DFT results

r2SCANh run on ordered Mg0.125Zn1.875TaN3 (P1, #1) finished: magnetic moment = 0.00 μB per atom
r²SCAN run on RhPdO2 (R-3m, #166) finished: magnetic moment = 0.00 μB per atom
r2SCAN+rVV10 run on CuRhCa (Pnma, #62) finished: magnetic moment = 0.00 μB per atom
r2SCAN+rVV10 run on NaCuZrSe3 (Pnma) finished: magnetic moment = 0.00 μB per atom
r2SCANh run on ordered CdSn0.125Ge0.875P2 (I-4, #82) finished: magnetic moment = 0.00 μB per atom
r2SCAN+rVV10 run on SnIn2ZnEu (I4mm, #107) (remark: the magnetic order is undecided) finished: magnetic moment = 1.40 μB per atom
r2SCAN+rVV10 run on Sr2Sb (I4/mmm, #139) finished: magnetic moment = 0.00 μB per atom
r2SCAN+rVV10 run on CuLaI (C2/m, #12) finished: magnetic moment = 0.00 μB per atom
r²SCAN run on Hf4GaC2 (R-3m) finished: magnetic moment = 0.00 μB per atom
r2SCANh run on Hg3Mg8GeS12 (P1, #1) finished: magnetic moment = 0.00 μB per atom
r²SCAN run on CaPtSi2 (Cmcm) finished: magnetic moment = 0.00 μB per atom
r2SCAN+rVV10 run on ordered In0.5GaAl0.5O3 (C2/m, #12) finished: magnetic moment = 0.00 μB per atom
r²SCAN run on Fe4MnSi3 (Amm2, #38) finished: magnetic moment = 1.36 μB per atom; vs measured: Fe4MnSi3 (alloy, P63/mcm): saturation moment per atom = 0.9523 μB (20 K, vibrating-sample magnetometry)
r2SCAN+rVV10 run on Ga2Zn2S5 (R3m, #160) finished: magnetic moment = 0.00 μB per atom
r2SCAN+rVV10 run on InGdBr6 (C2, #5) (remark: the magnetic order is undecided) finished: magnetic moment = 0.88 μB per atom
r2SCAN+rVV10 run on AlTeBr (Pnnm, #58) finished: magnetic moment = 0.00 μB per atom
r²SCAN run on Ga3ZnNd (I-4m2, #119) (remark: 4f moments left out) finished: magnetic moment = 0.00 μB per atom
r²SCAN run on CoRaO2 (Cmcm, #63) (remark: the magnetic order is undecided) finished: magnetic moment = 0.00 μB per atom
r²SCAN run on Nb7SbSi8O32 (I-42m, #121) finished: magnetic moment = 0.00 μB per atom
r²SCAN run on Lu3TlC (Pm-3m) finished: magnetic moment = 0.00 μB per atom
OFR2 run on Ti4C3N (Pm-3m, #221) finished: magnetic moment = 0.00 μB per atom
r²SCAN run on Zr4CuP (P4/mcc) finished: magnetic moment = 0.00 μB per atom
r²SCAN run on Fe2MgY6 (Immm, #71) finished: magnetic moment = 0.23 μB per atom
r2SCAN+rVV10 run on CsAsBr4 (P21/c, #14) finished: magnetic moment = 0.00 μB per atom